Task: estimate the HSE result for 2H-molybdenum sulfide selenide (P63mc, No. 186).
Answer: theoretical band gap 1.36 eV
In the lab, MoSeS (Janus 1H monolayer, P3m1) shows an optical gap of 1.75 eV (monolayer, 77 K, photoluminescence).

Task: estimate the GW (G0W0 from r2SCAN) result for WAs2Te2 (P3m1, No. 156) (start: r²SCAN).
Answer: theoretical band gap 1.08 eV

Task: estimate the evGW0 result for ScGe2Cl6F (P-6m2, No. 187).
Answer: theoretical band gap 3.36 eV

Q: What does HSE give for Ba2CaI3Br3 (P-62m, No. 189)?
A: The theoretical band gap is 4.04 eV.

Task: estimate the HSE result for CaIn2Se4 (R-3m, No. 166).
Answer: theoretical band gap 1.91 eV

Task: estimate the r2SCAN+rVV10 result for Na2Be3Al2F14 (P1, No. 1).
Answer: theoretical band gap 7.96 eV

Q: What does HSE give for TaNbO2Cl4 (C2, No. 5)?
A: The theoretical band gap is 1.73 eV.

Q: What does HSE give for NaAgSc2O4 (P-3m1, No. 164)?
A: The theoretical band gap is 4.21 eV.

Q: What does HSE06+D3 give for BiInTeSe2 (P3m1)?
A: The theoretical band gap is 0.54 eV.

Q: What does HSE give for In3AlF6 (Pnnm, No. 58)?
A: The theoretical band gap is 1.87 eV.

Q: What does HSE06+D3 give for KC2N3 (C2/c)?
A: The theoretical band gap is 4.29 eV.

Q: What does HSE give for KInMo2O8 (P-3m1, No. 164)?
A: The theoretical band gap is 5.68 eV.

Q: What does r2SCAN+rVV10 give for NaAsTe2 (P21, No. 4)?
A: The theoretical band gap is 1.12 eV.

Task: estimate the HSE result for Ni2P3S (P21, No. 4).
Answer: theoretical band gap 0.00 eV

Task: estimate the HSE result for Li2Ti2O5 (Ccc2).
Answer: theoretical band gap 5.63 eV

Q: What does r²SCAN give for RbKCl2F2 (I4mm, No. 107)?
A: The theoretical band gap is 3.26 eV.